formula & space group & system & measured & functional & IP [eV] \\
\hline
ScSbSeTe$_2$ & Cm & 2D slab, 1L nanosheet & - & PBE+D3(BJ) & 4.74 \\
zirconium disulfide & P$\bar{3}$m1 & 2D slab, 5 ML & ZrS2 (P-3m1): ionisation energy 6.9 eV (single crystal, (001) face, photoemission threshold) & HSE06@PBE & 6.77 \\